Simulation summary

## cobalt metal, (001) thin film, t ≈ 10 Å, outermost Co atoms replaced with Pt
GGA-PBEsol results
mean nearest-neighbour (NN) spacing: 2.445 Å
geometric thickness (center to center of the outermost atoms): 9.103 Å
substituent–host NN distance in the slab: 2.619 Å

## Ca1 F4 Zn1 (Cmmm), (010) facet, film thickness 7.1 Å
PBE0@PBE results
theoretical bandgap energy: 8.1 eV

## ZrSiO4 (P2)
SevenNet-0 (machine-learned potential) results
volume per atom: 17 Å³ per atom
lab value: ZrSiO4 (I41/amd): volume = 10.90 Å³/atom (diffraction)

## Cr1 Hf1 N3 Nb1 (P3m1), (11-20) facet, film thickness 4.8 Å
r²SCAN results
remark: doubtful
electron work function: 3.6 eV

## Bi1 Sb2 Sc1 Se2 Te4, 2D form
SCAN results
remark: doubtful
ionization potential: 5.6 eV

## metallic silver, (0001) thin film, t ≈ 14 Å, outermost Ag atoms replaced with Ti
GGA-PBE results
magnetic moment per atom: 0.3 Bohr magnetons per atom

## Al3 In2 P3 Sb2 (Cm)
GGA-PBEsol results
volume per atom: 26 Å³ per atom

## tetradymite-type Sb2SeTe2 (R-3m), 2D form, 3-layer
HSE results
theoretical direct gap Eg,dir: 0.440 eV
lab value: bulk Sb2SeTe2 (R-3m): band gap = 0.34 eV (296 K, optical transmission)

## Fe1 Mo1 Si2 (P2_1), (100) facet, film thickness 9.3 Å
PET-OMat-S (machine-learned potential) results
E_surf: 2.6 J/m2

## Li4 S1 Se1 (R-3m)
GGA-PBE results
remark: without LO-TO splitting
top zone-centre optical mode: 401 cm-1

## Al2 Ga2 Ge1 O8 (C2/m), N_{O} center (next to 1 Ga and 2 Ge), 1 out of 16
HSE06@PBE results
theoretical width of the largest electronic gap close to EF: 3.312 eV
theoretical energy of the lowest unoccupied state relative to the highest occupied state: 3.312 eV
M_tot per cell: 1 μ_B
maximum local spin moment: 0.298 μ_B

## Pb4 S2 Sn1 Te3 (R-3m), (11-20) facet, film thickness 8.8 Å
MACE-MPA-0 (machine-learned potential) results
E_surf: 0.1 J/m2

## Co12 Mo1 Nb1 Ta2 (Imm2)
r²SCAN results
remark: doubtful: it includes the strain energy of another functional's geometry
heat of formation: 0.0 eV atom⁻¹

## monoclinic zirconium(IV) oxide, (010) facet, film thickness 10.5 Å
HSE06@PBE results
theoretical bandgap energy: 3.5 eV
lab value: bulk ZrO2 (P21/c): band gap = 5.5 eV

## rock-salt lanthanum monotelluride (Fm-3m), (001) facet, film thickness 19.5 Å
RPBE results
electron work function: 2.9 eV

## Al2 Os1 Rh1 (Fm-3m), (110) facet, film thickness 12.7 Å
GGA-PBEsol results
theoretical bandgap energy: 0.0 eV

## Mo1 S4 Zr1 (Pmma), neutral V_{Zr} center, simulation box of 24 atoms
rSCAN results
electronic density of states near the Fermi level (within about 0.4 eV): 0.527 states/eV per atom

## GeBi2Sb2Te7 (P3m1), neutral Sb-on-Bi antisite (site 2 of 2), 36-atom cell, from the pure elements
DFT-LDA results
remark: doubtful: it includes the strain energy of another functional's geometry
energy of formation: 0.3 eV

## GeSi5 (Cmc21), neutral Si vacancy (site 5 of 5), 36-atom cell, Ge-rich
DFT-LDA results
remark: doubtful: it includes the strain energy of another functional's geometry
energy of formation: 3.6 eV

## C1 Hf6 N5 (C2/m)
PET-MAD-S 1.6 (machine-learned potential) results
volume per atom: 12 Å³ per atom

## Nb1 O4 V1 (I4_1md), (110) facet, film thickness 9.4 Å
r²SCAN results
electron affinity: 5.2 eV

## C40 tantalum digermanide, (0001) facet, film thickness 9.1 Å
rSCAN results
remark: doubtful: it includes the strain energy of another functional's geometry
E_surf: 1.9 J/m2

## Al5 As4 Ga3 Sb4 (P3m1), Be_{Al} center (site 4 of 5), 20% Be-doped
PBE+D3(BJ) results
remark: doubtful: a missing or small moment may come from starting with too little spin, or none
M_tot per cell: 0.000 μ_B
maximum local spin moment: 0.000 μ_B

## rock-salt CaS (Fm-3m), (001) surface, 8.5 Å film
AM05 results
E_surf: 0.4 J/m2

## α-Sn (Fd-3m)
r²SCAN+rVV10 results
electronic density of states near the Fermi level (within about 0.2 eV): 0.032 states/eV per atom

## Mo4 W1 (Fmmm), (010) facet, film thickness 8.9 Å
EAM (force field) results
E_surf: 2.2 J/m2

## C15 ZrV2 (Fd-3m)
GGA-PBEsol results
electronic density of states near the Fermi level (within about 0.4 eV): 1.700 states/eV per atom

## Pb2MoWO8 (I-4)
PET-MAD-S 1.6 (machine-learned potential) results
volume per atom: 15 Å³ per atom

## defect chalcopyrite CdAl2Te4 (I-4), neutral V_{Al} center (site 1 of 2), 35-atom simulation cell, with respect to the elemental phases
GGA-PBE results
remark: doubtful
energy of formation: 2.5 eV

## Bi1 Br1 O4 Sc2 (P4/mmm), (101) facet, film thickness 10.8 Å
GGA-PBE results
E_surf: 0.5 J/m2

## Pt1 Si1 V1 (F-43m), (110) facet, film thickness 6.1 Å
GGA-PBEsol results
mean nearest-neighbour (NN) spacing: 2.430 Å
slab thickness d between the centres of the outermost atoms: 4.071 Å
minimum distance between any two atoms: 2.370 Å

## B2 Co1 Ni1 (C2/m)
PET-OMAD-S (machine-learned potential) results
volume per atom: 8 Å³ per atom